First-principles data

HISS+SOC gives Ge6S2Se3Te (space group C2/m, no. 12) (remark: doubtful: the gap is so narrow that the bands may be crossed or inverted) a computed smallest direct gap of 0.105 eV.

DFT (LDA) predicts that W2MoS5Te (space group P3m1) has a computed smallest direct gap of 0.866 eV.

evGW@r2SCAN gives RbPtO6I (space group P312, no. 149) (in the KPtO6I lattice) a computed smallest direct gap of 5.100 eV.

LAK predicts that Si (space group C2/m, no. 12) (at 2 GPa) has a computed smallest direct gap of 1.034 eV. When Si (phase not stated) at ambient pressure is measured, the smallest direct gap is 3.4 eV (4 K).

hybrid DFT (HSE06) predicts that ordered Mg0.5Cd0.5Se (space group R3m, no. 160) has a computed smallest direct gap of 2.293 eV.

hybrid DFT (HSE06) gives Mg2Cd3S5 (space group R3m) a computed smallest direct gap of 2.716 eV.

DFT (LDA) gives PbO (space group Pmn21, no. 31) a computed smallest direct gap of 1.848 eV. In experiments on PbO (P4/nmm), the smallest direct gap is 2.84 eV (300 K, optical absorption).

rVV10 predicts that PbSe (space group P4/nmm) has a computed smallest direct gap of 0.691 eV. Experiment gives PbSe (rocksalt, Fm-3m) a smallest direct gap of 0.29 eV (300 K, direct).